Simulation summary

PBEsol predicts that the ScBC (11-20) surface (space group P6_3/mmc) (8.7 Å film) has a calculated energy band gap of 0.00 eV.
PBE gives the wurtzite BN (11-20) surface (5.1 Å film) (remark: doubtful: it includes the strain energy of another functional's geometry) a surface energy of 2.13 J m-2.
PBE predicts that CrCsP2Te7 (space group C2) has a total magnetic moment per atom of 0.27 Bohr magnetons per atom.
LAK predicts that a (001) slab of strontianite (SrCO3) (space group Pnma) (4.2 Å film) (remark: doubtful: it includes the strain energy of another functional's geometry) has a surface energy of 0.74 J m-2.
r²SCAN gives the O3-type CrNaS2 (11-20) surface (7.1 Å film) a largest on-site spin moment of 3.117 μB.
PET-OMat-S (machine-learned potential) predicts that the NbTaAsP (010) surface (space group Imm2) (5.1 Å film) has a surface energy of 2.39 J m-2.
B3LYP predicts that Hf2SrBaO6 (space group Fm-3m) has a calculated energy band gap of 5.60 eV.
revPBE+D3(BJ) gives the (11-20) surface of AgSbTe2 (space group R-3m) (4.4 Å film) an EA of 3.61 eV.
PBE gives a 2D sheet of Nb2PdSeS5 a heat of formation of -0.81 eV per atom.
PBEsol gives a substitutional nitrogen impurity at the oxygen site (site 5 of 6) in MoW3O12 (space group P4mm) (8.33% N) (remark: doubtful) a largest on-site spin moment of 0.150 μB.
PBEsol gives the diamond-cubic Ge (311) surface (space group Fd-3m) (7.0 Å film, hydrogen-capped) a VBM depth below vacuum of 4.85 eV.
PBE gives HfSi5C4Ge2 (space group Pmm2) a unit cell dimension a of 3.381 Å, a unit-cell edge length b of 3.393 Å and a c-axis lattice parameter of 15.11 Å.
GFN1-xTB (tight binding) predicts that W2Nb2S5TeSe2 (space group Pm) (remark: doubtful: it relaxed to a cell whose proportions differ from the given one's by over 8%) has a DOS within ~0.4 eV of EF of 0.459 states/eV per atom, a G_VRH of 36.25 GPa, an aggregate Young's modulus Y (VRH) of 92.00 GPa, a frequency of the highest optical mode at Γ in the computed cell of 425.3 cm-1 and a Poisson's ratio (Voigt–Reuss–Hill average) of 0.269.
As measured, TaN (P-6m2) has a volume of 10.78 Å³/atom (diffraction). PBEsol gives WC-type TaN an atomic volume of 10.7 A^3/atom.
r²SCAN predicts that the (001) surface of ZnS (space group P42/mnm) (3.8 Å film) has a mean nearest-neighbor separation of 2.197 Å, a film thickness t from the outermost nuclear positions of 2.259 Å and a smallest interatomic separation of 2.197 Å.
vdW-DF-cx gives the AlInO3 (11-20) surface (space group R3c) (5.2 Å film) (remark: doubtful: it includes the strain energy of another functional's geometry) a surface energy of 1.54 J m-2.
PBEsol predicts that the Ta2Si (101) surface (space group I4/mcm) (3.9 Å film) has a DOS within ~0.2 eV of EF of 0.862 states/eV per atom.
Experiment gives SiC (3C, F-43m) a formation enthalpy of -62.7 kJ/mol (298 K). PBEsol predicts that SiC (space group P6_3/mmc) has a heat of formation of 0.46 eV per atom.
RPBE gives the Al2VSc (110) surface (space group Pmmm) (6.9 Å film) a DOS within ~0.2 eV of EF of 1.265 states/eV per atom.
PBEsol gives the Hg3Cd2SeTe4 (100) surface (space group Imm2) (4.6 Å film) a calculated energy band gap of 1.48 eV.
r²SCAN predicts that TiGeSi (space group F222) has an atomic volume of 14.9 A^3/atom.
PET-MAD-S 1.6 (machine-learned potential) gives ThYN2 (space group P4/mmm) an atomic volume of 16.0 A^3/atom.
WC predicts that a substitutional boron impurity at the carbon site in InHf2C MAX phase (25% B) has a DOS within ~0.4 eV of EF of 0.337 states/eV per atom.
LDA gives neutral boron in an interstitial position in B20 AlPt (space group P2_13) (32-atom cell, Al-rich) (remark: doubtful: it includes the strain energy of another functional's geometry) a formation energy of 2.38 eV.